First-principles data

Experiment gives HfO2 (phase not stated) at ambient pressure a smallest direct gap of 5.9 eV. Calculations on anatase HfO₂ (P = 12 GPa) with r2SCAN-L yield a calculated direct band gap of 5.024 eV.
With LDA, we obtain for monoclinic HgPtCl₆ (C2/m) (uniaxial strain ∥ [001]: +3%) a strain energy of 1.509 meV per atom and a σ_uniaxial (tensile > 0) of 0.775 GPa.
Calculations on Pb2SeTe (P4/nmm) (+2.4% biaxial strain in the (001) plane, other dimensions held) with HSE06 yield an average nearest-neighbor distance ⟨d_NN⟩ of 3.108 angstrom, a minimum distance from Te to its nearest neighbors of 3.249 angstrom and a distance from tellurium to the furthest atom in its first coordination sphere of 3.312 angstrom.
Calculations on monoclinic BaTaNbO₆ (Cm) with r2SCAN yield a calculated energy band gap of 4.09 eV.
Calculations on orthorhombic NbMo₂Pt (Ama2) with PBEsol yield a calculated energy band gap of 0.00 eV.
With N12, we obtain for tetragonal ordered PdIn₀.₅Al₀.₅ (P4/mmm) (remark: doubtful) a Fermi-surface average of v_F of 8.114 10⁵ m/s.
In the lab, GeO2 (P42/mnm) shows a volume of 9.21 Å³/atom (diffraction). With SevenNet-0 (machine-learned potential), we obtain for cristobalite-type GeO₂ (P4₁2₁2) an average volume per atom of 15.8 Å3/atom.
Calculations on trigonal CsIrS₂ (P3̄m1) with LDA yield a min. optical phonon freq. at Γ (imag. as negative) of 61.76 cm⁻¹.
With r2SCAN, we obtain for rhombohedral MgHfO₃ (R3̄) an electron effective mass m* of 2.13 m_0.
With OFR2, we obtain for Zr4Sn2CN (P-3m1) an average volume per atom of 17.4 Å3/atom.
With r2SCAN, we obtain for rhombohedral BaRhAu₂ (R3̄m) a crystal density of 10.46 g/cm3, an average nearest-neighbor distance ⟨d_NN⟩ of 2.831 angstrom, a unit-cell parameter a of 4.611 angstrom, a c-axis lattice parameter of 16.40 angstrom and a mean bond length between the Au site and its 6 nearest neighbours of 2.767 angstrom.
With PBEsol+D3(BJ), we obtain for cubic Ba₂CdH₆ (Fm3̄m) a directionally averaged hole effective mass (harmonic mean) of 0.276 m_0, a Voigt–Reuss–Hill shear modulus of 28.94 GPa, a polycrystalline Young's modulus (Hill) of 70.87 GPa, a C11 of 78.93 GPa and a C12 of 24.81 GPa.
Calculations on tetragonal LaYGeMoO₈ (I4̄) with PBEsol yield a mean high-frequency relative permittivity of 4.782, an orientationally averaged refractive index in the long-wavelength limit of 2.187 and a birefringence Δn (n_e − n_o) of -0.063.
With vdW-DF3-opt2, we obtain for rhombohedral GaAl₆P₇ (R3m) a directionally averaged hole effective mass (harmonic mean) of 0.368 m_0.
With PBEsol, we obtain for rhombohedral Al₄BP₅ (R3m) an average volume per atom of 18.7 Å3/atom.
With HSE06, we obtain for orthorhombic ordered In₀.₂₅Ga₀.₅Al₀.₂₅As (Pmm2) a calculated direct band gap of 1.326 eV.
With r2SCAN, we obtain for RbK5P2 (P3m1) (-0.75% biaxial strain in the (0001) plane) a calculated direct band gap of 0.674 eV.
With HISS, we obtain for tetragonal Cs₂MoCl₅ (P4/mmm) (remark: not the ground state) a calculated energy band gap of 2.97 eV.
With TPSS, we obtain for orthorhombic Cd₂PbS₂Te (Imm2) (remark: doubtful: it relaxed to a cell whose proportions differ from the given one's by over 8%) a calculated direct band gap of 1.502 eV.
Calculations on tetragonal PbSiS₄ (I4̄) with GLLB-SC yield a calculated energy band gap of 2.00 eV.
Calculations on monoclinic ordered Ca₂Pd₂Mg₀.₅Zn₀.₅ (C2/m) with SOGGA yield an average volume per atom of 21.3 Å3/atom.
Calculations on orthorhombic ordered MgS₀.₆Se₀.₂Te₀.₂ (Imm2) (under +6.75% shear between [100] and [010]) with r2SCAN+D3(BJ)+SOC yield a calculated direct band gap of 2.322 eV.
Calculations on orthorhombic TiW₂C₂ (Immm) with HSE06 (remark: without LO-TO splitting) yield a maximum zone-center phonon frequency (no LO-TO splitting) of 735 cm⁻¹.
Calculations on tetragonal Ag₂ZnSnS₄ (I4̄2m) with RS-DDH yield a calculated direct band gap of 1.444 eV.